DFT results

wurtzstannite Cu<sub>2</sub>ZnSnS<sub>4</sub> | DFT-PBE | energy relative to the I-4 phase: 8.61 meV atom⁻¹
AlN, sheet, strained +1.6% along both in-plane axes | DFT-PBE | E<sub>vac</sub> − E<sub>CBM</sub>: 2.6 eV
CuNiO<sub>2</sub> [P-4m2, #115] | DFT-PBEsol | lattice parameter a: 2.832 Å | lattice constant c: 10.11 Å | density ρ: 6.320 g/cm^3 | nearest-neighbor distance averaged over all atoms: 1.890 Å
Nb<sub>5</sub>MoC<sub>3</sub>B<sub>3</sub> [P3m1, #156] | PET-OMAD-S (machine-learned potential) | volume: 11 Å3/atom
CsCl-type YZn, under biaxial strain of +2% in the (111) plane | PET-MAD-S 1.6 (machine-learned potential) | lowest optical phonon frequency at Γ (imaginary shown as negative): 129.2 cm^-1
ordered GaTe<sub>0.5</sub>Se<sub>0.5</sub> [P3m1, #156], (0001) biaxial strain, ε<sub>∥</sub> = +1.6%, ε<sub>⊥</sub> = 0 | MACE-MPA-0+D3(BJ) (machine-learned potential) | lowest optical phonon frequency at Γ (imaginary shown as negative): 23.21 cm^-1
GeTeO<sub>4</sub> [Cmmm, #65] | PBE+SOC | conduction-band effective mass: 0.85 m₀
MgTl<sub>2</sub>C<sub>2</sub> [P-3m1, #164] | DFT-PBE | density ρ: 8.608 g/cm^3 | nearest-neighbor distance averaged over all atoms: 2.394 Å | lattice parameter a: 3.709 Å
RuNi<sub>6</sub>Al [P4/mmm, #123] | DFT-PBE | density of electronic states g(E) within roughly 0.2 eV on either side of the Fermi level: 1.081 states/eV per atom | spin polarisation of the electronic states near the Fermi level: -19.63 % | largest atomic spin magnetic moment: 1.300 μ_B
MgZn<sub>5</sub>Se<sub>3</sub>Te<sub>3</sub> [P3m1, #156], +1.12% [11-20]/[0001] shear strain | CHGNet 0.3.0 (machine-learned potential) | lowest optical phonon frequency at Γ (imaginary shown as negative): 11.32 cm^-1
LiGaS2 [P3m1] | DFT-PBE | lowest optical phonon frequency at Γ (imaginary shown as negative): 77.96 cm^-1
Ni<sub>2</sub>SiO<sub>4</sub> spinel, under biaxial strain of -2.4% in the (111) plane | MACE-MPA-0 (machine-learned potential) | volume: 9 Å3/atom; vs lab value: unstrained Ni2SiO4 (Fd-3m): volume 9.30 Å³/atom (293 K, diffraction)
ordered Mg<sub>0.5</sub>Zn<sub>0.5</sub>Cl<sub>2</sub> [C2/m, #12], under biaxial strain of +0.8% in the (100) plane | DFT (LDA) (remark: doubtful: it includes the strain energy of another functional's geometry) | strain energy: 4.509 meV atom⁻¹
Ga6AlN3As4 [R3m], -1% biaxial strain in the (0001) plane | SevenNet-l3i5+D3(BJ) (machine-learned potential) | strain energy: 1.498 meV atom⁻¹ | mean in-plane stress σ<sub>∥</sub> (positive = tensile): -1.381 GPa
wurtzite CuCl [P63mc] | RPBE | elastic stiffness constant C<sub>33</sub>: 63.71 GPa | elastic stiffness constant C<sub>44</sub>: 9.40 GPa | Poisson's ratio (Voigt–Reuss–Hill average): 0.371 | polycrystalline longitudinal elastic wave velocity v<sub>l</sub>: 3.686 km s⁻¹ | transverse sound velocity v<sub>t</sub> of the polycrystalline aggregate: 1.669 km s⁻¹ | Debye characteristic temperature from elastic data: 201.6 K; vs lab value: CuCl (sphalerite, F-43m): Debye temperature 240 K (300 K); CuCl (zincblende, F-43m): Poisson's ratio 0.396 (Hill average from single-crystal stiffnesses, ultrasonic pulse), longitudinal speed of sound 3.512 km/s (Hill average from single-crystal stiffnesses, ultrasonic pulse), transverse speed of sound 1.456 km/s (Hill average from single-crystal stiffnesses, ultrasonic pulse)
Mg<sub>2</sub>Sn<sub>3</sub>O<sub>8</sub> [P6<sub>3</sub>mc, #186] | PBE0 | calculated E<sub>g</sub>^dir: 4.314 eV
ZrTi7N4 [Cm] | GFN1-xTB (tight binding) (remark: doubtful: it relaxed to a cell whose proportions differ from the given one's by over 8%) | lowest optical phonon frequency at Γ (imaginary shown as negative): 120.9 cm^-1
GeSi<sub>13</sub> [R3m, #160], under biaxial strain of +3.6% in the (0001) plane | DFT-PBEsol | volume: 21 Å3/atom
Ti2ReMoS8 [P3m1] | DFT-PBE | density of electronic states g(E) within roughly 0.4 eV on either side of the Fermi level: 0.334 states/eV per atom | largest atomic spin magnetic moment: 0.472 μ_B
quartz (SiO<sub>2</sub>) [P3<sub>2</sub>21, #154] | CHGNet 0.3.0 (machine-learned potential) | volume: 14 Å3/atom; vs lab value: volume 12.58 Å³/atom (diffraction)
SrAl<sub>2</sub>ZrO<sub>6</sub> [R32, #155] | DFT (LDA) (remark: doubtful: it includes the strain energy of another functional's geometry) | formation energy: -3.4 eV per atom
Sc2Ge2Te5 [P-3m1], +0.5% uniaxial strain along [1-100] | PBEsol0 | calculated E<sub>g</sub>^dir: 1.681 eV
Ti<sub>4</sub>NbN<sub>5</sub> [R-3m, #166], +1.6% uniaxial strain parallel to [0001] | PET-OMat-S (machine-learned potential) | strain energy: 2.444 meV atom⁻¹ | σ (uniaxial, tension positive): 4.966 GPa
LiNb<sub>2</sub>AgO<sub>6</sub> [R32, #155], uniaxial [0001] strain of +2%, laterally clamped | DFT-PBE | calculated E<sub>g</sub>: 1.3 eV
K4P3Br3 [Cm] | PBE+D4 | volume: 39 Å3/atom
MgZn<sub>4</sub>CdO<sub>6</sub> [C2, #5] | PBE+D3 (remark: doubtful: it includes the strain energy of another functional's geometry) | formation energy: -1.6 eV per atom
ordered AlP<sub>0.5</sub>As<sub>0.5</sub> [R3m, #160] | SCAN | hole eff. mass (directional harmonic avg.): 0.296 m₀
CoNiGe<sub>2</sub> [Pmn2<sub>1</sub>, #31], under biaxial strain of +1% in the (001) plane | PET-OMAD-S (machine-learned potential) | strain energy: 1.520 meV atom⁻¹ | mean in-plane stress σ<sub>∥</sub> (positive = tensile): 1.886 GPa
LiBiCl<sub>6</sub> [R-3, #148] | DFT (r2SCAN) | calculated E<sub>g</sub>: 1.0 eV
TiNi2Cu [Fm-3m] | PET-OMat-S (machine-learned potential) | lowest optical phonon frequency at Γ (imaginary shown as negative): 154.3 cm^-1
β-tin Si, +1.2% uniaxial strain parallel to [110] | DFT-PBEsol (remark: without LO-TO splitting) | top zone-centre optical mode: 332 cm^-1; vs lab value: unstrained Si (diamond, Fd-3m): highest zone-centre phonon 519.5 cm⁻¹ (Raman)
CrNbS<sub>4</sub> [Cmmm, #65], spin-polarized, FM | revPBE | volume: 20 Å3/atom